DFT results

AuInGeSe<sub>4</sub> in I-4 by DFT (LDA) → computed energy band gap 0.4 eV
WCl6 in R-3, at 1.5 GPa by HSE06+D3 → computed energy band gap 2.6 eV
V<sub>5</sub>OsSi<sub>2</sub> in P-4m2 by HISS+SOC → computed energy band gap 0.0 eV
Pt<sub>2</sub>GeSi<sub>2</sub> in P6<sub>3</sub>/mmc, constrained to the Pt<sub>2</sub>SnSi<sub>2</sub> lattice by DFT-HSE06 → computed energy band gap 0.0 eV
Sb<sub>2</sub>Ga<sub>2</sub>S<sub>5</sub>Se in C2 by DFT-HSE06 → computed energy band gap 2.0 eV
Sr<sub>2</sub>FeTaO<sub>6</sub> in P4/mmm by DFT (LDA) → computed energy band gap 0.0 eV; vs lab value: Sr2FeTaO6 (alloy, Pnma): band gap = 2.08 eV (nanostructure, diffuse reflectance)
Ru3Al2Si in Cmmm, +1.5% biaxial strain in the (100) plane by DFT-r2SCAN → computed energy band gap 0.0 eV
C40 CrSi<sub>2</sub>, [0001] axis strained uniaxially by -0.5% by DFT-r2SCAN → computed energy band gap 0.6 eV; vs lab value: unstrained CrSi2 (C40, P6222): band gap = 0.35 eV (single crystal)